gallium monoselenide (space group P6_3/mmc, no. 194), starting from the NiAs-type structure / PBE+D3(BJ) / average volume per atom 20.6 A^3/atom [expt.: GaSe (P-6m2): volume 24.14 Å³/atom (diffraction)]
NaKCl2 (space group P4/mmm) / SevenNet-0 (machine-learned potential) / average volume per atom 28.3 A^3/atom
silver bismuth vanadium oxide (AgBiV2O7) (space group C2, no. 5) / GGA-PBEsol / average volume per atom 14.9 A^3/atom
PTaO4 (space group Cmmm, no. 65) / MACE-MPA-0+D3(BJ) (machine-learned potential) / average volume per atom 10.0 A^3/atom